{"compound": "wurtzite AlSb", "system": "-2.25% isotropic strain within the (10-10) plane", "observed": "unstrained AlSb (F-43m): density 4.26 g/cm³ (300 K)", "method": "DFT-PBEsol", "lattice parameter c [Å]": 6.998, "density ρ [g/cm3]": 4.339, "mean distance to the closest neighbouring atom [Å]": 2.640, "minimum first-shell distance around Sb [Å]": 2.640, "maximum first-shell Sb–neighbour separation r_max [Å]": 2.659, "(10-10) out-of-plane strain [%]": 1.611}
{"compound": "SnZrSr2O6", "space_group": "I4/m", "system": "+2% isotropic strain within the (110) plane", "method": "DFT-PBEsol", "lattice parameter c [Å]": 8.408, "density ρ [g/cm3]": 5.780, "mean distance to the closest neighbouring atom [Å]": 2.183, "minimum first-shell distance around Sr [Å]": 2.636, "maximum first-shell Sr–neighbour separation r_max [Å]": 2.869, "(110) out-of-plane strain [%]": -1.161}
{"compound": "defect chalcopyrite Ga2HgSe4", "space_group": "I-4", "system": "-3% isotropic strain within the (110) plane", "observed": "unstrained Ga2HgSe4 (defect chalcopyrite, I-4): a = 5.715, c = 10.78 Å (298 K), density 6.18 g/cm³", "method": "DFT-r2SCAN", "lattice parameter c [Å]": 10.52, "density ρ [g/cm3]": 6.179, "mean distance to the closest neighbouring atom [Å]": 2.439, "minimum first-shell distance around Ga [Å]": 2.397, "maximum first-shell Ga–neighbour separation r_max [Å]": 2.419, "(110) out-of-plane strain [%]": 2.284}
{"compound": "tetragonal WSi2", "system": "-0.5% isotropic strain within the (100) plane", "observed": "unstrained WSi2 (C11b, I4/mmm): a = 3.213, c = 7.887 Å, density 9870 kg/m³", "method": "DFT-PBEsol", "lattice parameter c [Å]": 7.775, "density ρ [g/cm3]": 10.02, "mean distance to the closest neighbouring atom [Å]": 2.584, "minimum first-shell distance around W [Å]": 2.600, "maximum first-shell W–neighbour separation r_max [Å]": 2.602, "(100) out-of-plane strain [%]": 0.261}
{"compound": "Mg2Zn5O7", "space_group": "R3m", "system": "+0.5% biaxial strain in the (10-10) plane", "method": "DFT-r2SCAN", "lattice parameter c [Å]": 55.51, "density ρ [g/cm3]": 4.856, "mean distance to the closest neighbouring atom [Å]": 1.975, "minimum first-shell distance around Mg [Å]": 1.964, "maximum first-shell Mg–neighbour separation r_max [Å]": 1.979, "(10-10) out-of-plane strain [%]": -0.540}
{"compound": "TiHfO4", "space_group": "P-42_1m", "system": "+1% uniaxial deformation along [100]", "observed": "unstrained TiHfO4 (Pbcn): density 7.21 g/cm³", "method": "DFT-PBE", "lattice parameter c [Å]": 6.193, "density ρ [g/cm3]": 6.858, "mean distance to the closest neighbouring atom [Å]": 1.986, "minimum first-shell distance around O [Å]": 1.948, "maximum first-shell O–neighbour separation r_max [Å]": 2.093, "mean ε_trans [%]": -0.357}
{"compound": "CuSr2O2Br2", "space_group": "I4/mmm", "system": "-1.2% isotropic strain within the (100) plane", "observed": "unstrained CuSr2O2Br2 (I4/mmm): a = 3.991, c = 17.136 Å (diffraction)", "method": "PBE+D3(BJ)", "lattice parameter c [Å]": 16.83, "density ρ [g/cm3]": 5.333, "mean distance to the closest neighbouring atom [Å]": 2.465, "minimum first-shell distance around Sr [Å]": 2.593, "maximum first-shell Sr–neighbour separation r_max [Å]": 2.623, "(100) out-of-plane strain [%]": 0.815}
{"compound": "GeSi5N8", "space_group": "I-4", "system": "+3% isotropic strain within the (100) plane", "method": "DFT-r2SCAN", "lattice parameter c [Å]": 6.727, "density ρ [g/cm3]": 3.812, "mean distance to the closest neighbouring atom [Å]": 1.760, "minimum first-shell distance around N [Å]": 1.741, "maximum first-shell N–neighbour separation r_max [Å]": 1.855, "(100) out-of-plane strain [%]": -2.938}
{"compound": "TaScBa2O6", "space_group": "P4/mmm", "system": "+1% uniaxial deformation along [100]", "method": "DFT-PBEsol", "lattice parameter c [Å]": 8.259, "density ρ [g/cm3]": 7.132, "mean distance to the closest neighbouring atom [Å]": 2.163, "minimum first-shell distance around Sc [Å]": 2.038, "maximum first-shell Sc–neighbour separation r_max [Å]": 2.183, "mean ε_trans [%]": -0.218}
{"compound": "Ti4HfN5", "space_group": "I4/m", "system": "-0.8% uniaxial deformation along [100]", "method": "DFT-PBE", "lattice parameter c [Å]": 4.334, "density ρ [g/cm3]": 7.281, "mean distance to the closest neighbouring atom [Å]": 2.108, "minimum first-shell distance around N [Å]": 2.087, "maximum first-shell N–neighbour separation r_max [Å]": 2.191, "mean ε_trans [%]": 0.163}
{"compound": "Mo2W3N5", "space_group": "P-6m2", "system": "+0.8% uniaxial deformation along [11-20]", "method": "DFT-PBEsol", "lattice parameter c [Å]": 14.29, "density ρ [g/cm3]": 13.40, "mean distance to the closest neighbouring atom [Å]": 2.162, "minimum first-shell distance around N [Å]": 2.146, "maximum first-shell N–neighbour separation r_max [Å]": 2.215, "mean ε_trans [%]": -0.186}
{"compound": "Sc2AsPO8", "space_group": "I-4m2", "system": "+2% uniaxial strain along [100]", "method": "DFT-PBE", "lattice parameter c [Å]": 5.973, "density ρ [g/cm3]": 3.861, "mean distance to the closest neighbouring atom [Å]": 1.731, "minimum first-shell distance around P [Å]": 1.558, "maximum first-shell P–neighbour separation r_max [Å]": 1.562, "mean ε_trans [%]": -0.333}
{"compound": "MnTe", "space_group": "P6_3/mmc", "system": "-1% isotropic strain within the (0001) plane", "observed": "unstrained MnTe (NiAs type, P63/mmc): a = 4.12, c = 6.7 Å (composition may deviate from nominal)", "method": "DFT-PBEsol", "remark": "doubtful", "lattice parameter c [Å]": 6.237}
{"compound": "10H-ZnS", "space_group": "P6_3mc", "system": "+1.5% isotropic strain within the (10-10) plane", "observed": "unstrained ZnS (10-layer polytype, P63mc): a = 3.824, c = 31.2 Å (diffraction); unstrained ZnS (wurtzite, P63mc): density 4.09 g/cm³ (natural mineral)", "method": "DFT-PBE", "lattice parameter c [Å]": 31.93, "density ρ [g/cm3]": 3.934, "mean distance to the closest neighbouring atom [Å]": 2.363, "minimum first-shell distance around Zn [Å]": 2.362, "maximum first-shell Zn–neighbour separation r_max [Å]": 2.384, "(10-10) out-of-plane strain [%]": -1.157}
{"compound": "AlTa3C2", "space_group": "P6_3/mmc", "system": "-1.5% isotropic strain within the (10-10) plane", "observed": "unstrained AlTa3C2 (MAX phase, P63/mmc): a = 3.09, c = 19.15 Å; unstrained AlTa3C2 (P63/mmc): density 12.2 g/cm³ (theoretical density from lattice parameters)", "method": "DFT-PBEsol", "lattice parameter c [Å]": 18.86, "density ρ [g/cm3]": 12.85, "mean distance to the closest neighbouring atom [Å]": 2.272, "minimum first-shell distance around Al [Å]": 2.801, "maximum first-shell Al–neighbour separation r_max [Å]": 3.085, "(10-10) out-of-plane strain [%]": 0.901}
{"compound": "WHfN2", "space_group": "P-6m2", "system": "under 7.5 GPa pressure", "method": "DFT-PBEsol", "remark": "doubtful", "lattice parameter c [Å]": 5.614, "avg. NN distance at the Hf site (6 neighbors) [Å]": 2.270}
{"compound": "BrF3", "space_group": "Cmc2_1", "system": "+1% isotropic strain within the (001) plane", "observed": "BrF3 (Cmc21): a = 5.315, b = 7.305, c = 6.624 Å (diffraction, on the paper's own axes)", "method": "PBE+D3(BJ)", "lattice parameter c [Å]": 5.987, "density ρ [g/cm3]": 3.310, "mean distance to the closest neighbouring atom [Å]": 1.878, "minimum first-shell distance around F [Å]": 1.807, "maximum first-shell F–neighbour separation r_max [Å]": 2.136}
{"compound": "GeSi3C3Sn", "space_group": "P3m1", "system": "+0.75% biaxial strain in the (10-10) plane", "method": "DFT-PBEsol", "lattice parameter c [Å]": 11.59, "density ρ [g/cm3]": 4.590, "mean distance to the closest neighbouring atom [Å]": 1.993, "minimum first-shell distance around Ge [Å]": 2.291, "maximum first-shell Ge–neighbour separation r_max [Å]": 2.400, "(10-10) out-of-plane strain [%]": -0.512}
{"compound": "CaNa2NI", "space_group": "P4/mmm", "system": "+1.5% uniaxial deformation along [100]", "method": "DFT-PBE", "lattice parameter c [Å]": 4.728, "density ρ [g/cm3]": 3.200, "mean distance to the closest neighbouring atom [Å]": 2.628, "minimum first-shell distance around I [Å]": 3.421, "maximum first-shell I–neighbour separation r_max [Å]": 3.529, "mean ε_trans [%]": -0.270}
{"compound": "tetragonal perovskite TiBaO3", "observed": "a = 3.995, c = 4.034 Å (tetragonal, phase stable 278-393 K)", "method": "DFT-PBE", "remark": "doubtful", "lattice parameter c [Å]": 4.181}
{"compound": "NbTa2N3", "space_group": "P-6", "system": "+0.5% isotropic strain within the (10-10) plane", "method": "DFT-PBEsol", "lattice parameter c [Å]": 2.910, "density ρ [g/cm3]": 12.15, "mean distance to the closest neighbouring atom [Å]": 2.076, "minimum first-shell distance around N [Å]": 2.032, "maximum first-shell N–neighbour separation r_max [Å]": 2.174, "(10-10) out-of-plane strain [%]": -0.362}
{"compound": "hcp Rh", "space_group": "P6_3/mmc", "system": "+0.8% uniaxial deformation along [11-20]", "observed": "unstrained Rh (fcc, Fm-3m): density 12.4 g/cm³ (298 K)", "method": "DFT-PBE", "lattice parameter c [Å]": 4.375, "density ρ [g/cm3]": 12.09, "mean distance to the closest neighbouring atom [Å]": 2.695, "minimum first-shell distance around Rh [Å]": 2.695, "maximum first-shell Rh–neighbour separation r_max [Å]": 2.746, "mean ε_trans [%]": -0.220}
{"compound": "SnZnMn6C2", "space_group": "P4/mmm", "system": "+1.2% uniaxial deformation along [100]", "method": "DFT-PBEsol", "lattice parameter c [Å]": 7.620, "density ρ [g/cm3]": 7.969, "mean distance to the closest neighbouring atom [Å]": 2.065, "minimum first-shell distance around C [Å]": 1.893, "maximum first-shell C–neighbour separation r_max [Å]": 1.932, "mean ε_trans [%]": -0.246}
{"compound": "AlFe2Mn", "space_group": "I4/mmm", "system": "+2% isotropic strain within the (100) plane", "method": "DFT-PBEsol", "lattice parameter c [Å]": 5.701, "density ρ [g/cm3]": 7.126, "mean distance to the closest neighbouring atom [Å]": 2.422, "minimum first-shell distance around Mn [Å]": 2.420, "maximum first-shell Mn–neighbour separation r_max [Å]": 2.475, "(100) out-of-plane strain [%]": -1.015}